Simulation summary

Formula  Space group  Case  Theory  Remark  Result  experiment
Sr2BN2Br  R-3m  under biaxial strain of -1% in the (0001) plane  revPBE+D3(BJ)  -  volume 21.2 Å³ per atom  -
CaAsO3  Fm-3m  -  DFT (PBEsol)  doubtful  hole mass (harmonic mean over directions) 0.544 m_e  -
TiSTe  -  two-dimensional (2D) nanosheet, uniaxial strain of +1.5% in the sheet plane, transverse to the shortest primitive vector, no Poisson relaxation  PET-OMat-S (machine-learned potential)  -  energy relative to the unstrained cell 1.448 meV/atom; uniaxial stress, positive in tension 0.841 N/m  -
Y2ScGaN4  P2/m  -  DFT (PBEsol)  -  density 5.839 g/cm³; mean distance to the nearest neighbour 2.248 Å; lattice constant a 5.682 Å; lattice constant b 3.255 Å; lattice constant c 5.767 Å; β of the conventional cell 111.7 °  -
MgLaLuO4  I4mm  -  PBE0@PBE  -  theoretical smallest direct gap 5.615 eV  -
ordered InSe0.5S0.5  -  two-dimensional (2D) nanosheet  DFT (PBE)  -  theoretical smallest direct gap 1.904 eV  -
tetragonal perovskite strontium tin oxide  -  -  DFT (PBE)  -  formation energy -2.15 eV per atom  -
magnesium monosulfide  F-43m  -  DFT (LDA)  -  volume 22.5 Å³ per atom  MgS (Fm-3m): volume 17.61 Å³/atom (diffraction)
La2TiN2S2  P-6m2  -  DFT (r2SCAN)  doubtful: the gap is so narrow that the bands may be crossed or inverted  theoretical smallest direct gap 0.040 eV  -
molybdenum(IV) telluride  -  two-dimensional (2D) nanosheet, ε_xx = +4.8%, other strain components zero, x ∥ shortest lattice vector  DFT (PBEsol)  without LO-TO splitting  highest zone-center phonon 292 cm⁻¹  -
ordered Sn0.25Ge0.75  P63mc  -  DFT (PBE)  -  density of states within about 0.2 eV of the Fermi level 0.058 states/eV per atom  -
CuCo3  P4/mmm  -  MACE-MPA-0 (machine-learned potential)  -  shear modulus (Hill average) 85.93 GPa; Young's modulus (Hill average) 222.0 GPa; elastic constant C11 308.9 GPa; elastic constant C12 77.32 GPa; elastic constant C13 143.1 GPa; elastic constant C33 257.3 GPa  -
FeGa2Te4  P-42m  under biaxial strain of +1% in the (001) plane  DFT (r2SCAN)  not the ground state  magnetic moment 0.57 μB per atom  -
wurtzite GaN  P63mc  -  DFT (r2SCAN)  doubtful: it includes the strain energy of another functional's geometry  formation energy -0.61 eV per atom  formation enthalpy -100 kJ/mol
CsNC  Amm2  using the CsNO cell parameters  DFT (r2SCAN)  -  mean distance to the nearest neighbour 1.840 Å; mean distance from the C site to its first shell of neighbours 1.168 Å  -
rock-salt SiC  Fm-3m  -  r2SCAN+D3(BJ)  doubtful: it includes the strain energy of another functional's geometry  formation energy 0.41 eV per atom  SiC (phase not stated): formation enthalpy -15 kcal/mol, or -0.325 eV/atom (298 K)